monoclinic ordered Mg0.25Zn0.75O (space group No. 6), O-site N (site 3 of 4), with 25% nitrogen by PBEsol -> calculated largest gap near EF 1.004 eV, calculated gap between the highest occupied and lowest unoccupied levels 0.000 eV; vs expt.: Mg0.25Zn0.75O (alloy, P63mc): band gap = 3.83 eV (film, optical absorption)
Ti (space group Im-3m) by PBE -> a-axis length 3.249 Å, ρ 4.633 g/cm^3, nearest-neighbor distance averaged over all atoms 2.814 Å, average bond length from Ti to its 8 closest atoms 2.814 Å; vs expt.: a = 3.32 Å (β, bcc, above 880 C), density = 4.32 g/cm³ (β, high-temperature phase, measurement temperature unclear)